Computed values

When cobalt monosilicide (CoSi) (Pnma, no. 62) is calculated with r²SCAN, the lattice constant a is 5.251 Å, the lattice constant b is 2.892 Å, the lattice constant c is 5.980 Å, the density is 6.366 g/cm³ and the mean distance to the nearest neighbour is 2.265 Å. In the lab, CoSi (FeSi type, P213) shows a density of 6.571 g/cm³ (X-ray). When ordered Cs₀.₅K₀.₅HO (P1, no. 1) is calculated with r2SCAN+D3(BJ) (remark: doubtful: it includes the strain energy of another functional's geometry), the energy of mixing from KHO and CsHO in the Cmc21 structure is 30.88 meV/atom. When CrMo₃Ru₂ (R-3m, no. 166) is calculated with revTPSS, the density of states within about 0.4 eV of the Fermi level is 0.767 states/eV per atom. When AgIn3Ga2S4Se4 (P-4) is calculated with HSE06, the energy of formation is -0.65 eV/atom. We ran PET-OMat-S (machine-learned potential) on CaInLaGa (F-43m, no. 216) and found that its shear modulus (Hill average) is 16.83 GPa, its Young's modulus (Hill average) is 44.30 GPa, its elastic constant C11 is 49.40 GPa, its elastic constant C12 is 35.51 GPa, its elastic constant C44 is 29.99 GPa and its Poisson's ratio (Hill average) is 0.316. When TaWMo3 (I4mm) is calculated with SevenNet-0 (machine-learned potential), the energy of formation is -0.12 eV/atom. When ordered Rb₀.₅Cs₀.₅YSe₂ (P-6m2, no. 187) is calculated with LDA, the mean electron mass is 0.76 m_e. We ran PET-OMat-S (machine-learned potential) on ordered HgGe₀.₅Si₀.₅As₂ (I-4, no. 82) and found that its lowest optical phonon at the zone centre (negative if imaginary) is 24.03 cm⁻¹. We ran PET-MAD-S 1.6 (machine-learned potential) on ordered Sc₀.₂₅Ga₀.₂₅Al₀.₅N (P4mm, no. 99) (remark: without LO-TO splitting) and found that its top optical phonon is 778 cm-1. We ran PET-OMat-S (machine-learned potential) on ZrPd₃ (Pm-3m, no. 221) and found that its volume is 16.3 Å³/atom. Experiment gives ZrPd3 (P63/mmc) a volume of 15.74 Å³/atom (diffraction). We ran WC on SrSe₃ (P-42₁m, no. 113) (remark: doubtful) and found that its hole mass (harmonic mean over directions) is 0.908 m_e. When Be₃CdZn₃S₇ (R3m, no. 160) is calculated with PBEsol, the lowest optical phonon at the zone centre (negative if imaginary) is 35.48 cm⁻¹, the mean electronic relative permittivity is 5.859, the mean lattice thermal conductivity at 300 K is 11.98 W/(m K), the lattice thermal conductivity across the c axis at 300 K is 14.54 W/(m K), the lattice thermal conductivity along the c axis at 300 K is 6.866 W/(m K) and the mean lattice thermal conductivity at 300 K with a single isotope of each element is 12.61 W/(m K). We ran HSE06 on HfScCoNi (Amm2, no. 38) and found that its density of states within about 0.2 eV of the Fermi level is 0.455 states/eV per atom, its mean Fermi velocity is 4.161 10⁵ m/s, its shear modulus (Hill average) is 47.19 GPa, its Young's modulus (Hill average) is 126.8 GPa, its Poisson's ratio (Hill average) is 0.343 and its longitudinal speed of sound in a polycrystal is 4.692 km/s. When Ta2AlC MAX phase (P63/mmc) (-1% biaxial strain in the (11-20) plane) is calculated with PBEsol (remark: without LO-TO splitting), the top optical phonon is 699 cm-1. When L12 TiNi₃ (Pm-3m, no. 221) is calculated with HSE06, the volume is 11.3 Å³/atom. When TiNi3 (P63/mmc) is measured, the volume is 11.67 Å³/atom (diffraction). We ran r²SCAN on AlIn3N4 (P-43m) and found that its mean lattice thermal conductivity at 300 K is 74.39 W/(m K) and its mean lattice thermal conductivity at 300 K with a single isotope of each element is 75.40 W/(m K). When Ca₂RhLiN (P4/mmm, no. 123) is calculated with LDA, the volume is 18.2 Å³/atom. When Ti₂CN₄ (P-3m1, no. 164) is calculated with LDA, the elastic Debye temperature is 397.0 K. When RbLi₂SbBr₆ (R-3, no. 148) (biaxially strained by +1.6% in the (0001) plane, cell otherwise fixed) is calculated with r²SCAN (remark: without LO-TO splitting), the top optical phonon is 250 cm-1. We ran PBEsol on aluminium sulphide (Al₂S₃) (R-3, no. 148) and found that its lowest optical phonon at the zone centre (negative if imaginary) is 162.3 cm⁻¹, its mean electronic relative permittivity is 6.851, its long-wavelength refractive index (mean over directions) is 2.617 and its birefringence (extraordinary less ordinary index) is -0.042. When iridium dioxide (IrO₂) (P4₂/mnm, no. 136) is calculated with PBEsol, the calculated band gap is 0.00 eV. In the lab, it shows a band gap of 0 eV (rutile, metallic, no gap). When ordered Ca₂SiSe₀.₅S₃.₅ (Pm, no. 6) is calculated with PBEsol (remark: doubtful), the mean electron mass is 0.94 m_e. We ran r²SCAN on B3PAsSb (P3m1) (-0.75% biaxial strain in the (0001) plane) and found that its energy relative to the unstrained cell is 1.839 meV/atom and its mean in-plane stress, positive in tension is -2.661 GPa. When ZnSnPAs (I2₁2₁2₁, no. 24) is calculated with r²SCAN, the density is 5.037 g/cm³, the mean distance to the nearest neighbour is 2.443 Å, the lattice constant a is 5.740 Å, the lattice constant b is 5.764 Å, the lattice constant c is 11.56 Å and the mean distance from the Zn site to its 4 nearest neighbours is 2.423 Å. When Ru₂CdAl₃ (Cmmm, no. 65) is calculated with PBEsol (remark: without LO-TO splitting), the top optical phonon is 356 cm-1. We ran rev-vdW-DF2 on ordered In₀.₅Ga₀.₅Te (Cm, no. 8) and found that its volume is 30.1 Å³/atom. We ran MACE-MPA-0 (machine-learned potential) on Sc₄Co (I4/m, no. 87) and found that its volume is 20.9 Å³/atom. When MoPdGeSi (Pmn2₁, no. 31) is calculated with HISS, the volume is 14.9 Å³/atom. When ordered Al₀.₅Ga₀.₅As₀.₂₅Sb₀.₇₅ (Pmm2, no. 25) is calculated with PBEsol (remark: doubtful: the gap is so narrow that the bands may be inverted), the mean electron mass is 0.12 m_e. We ran PET-OMat-S (machine-learned potential) on BaAl2Ge2 (Fmmm) (remark: doubtful: it relaxed to a cell whose proportions differ from the given one's by over 8%) and found that its volume is 24.2 Å³/atom. Experimentally, BaAl2Ge2 (I4/mmm) has a volume of 23.56 Å³/atom (diffraction). When SnGe5N8 (Pm) is calculated with r²SCAN, the volume is 13.0 Å³/atom. When MoCu₂ (Fd-3m, no. 227) (in the unit cell of MoNi₂) is calculated with r²SCAN (remark: doubtful: two programs disagree under PBEsol), the resistivity times mean free path, ρλ (mean over directions) is 8.781 10⁻¹⁶ Ω m².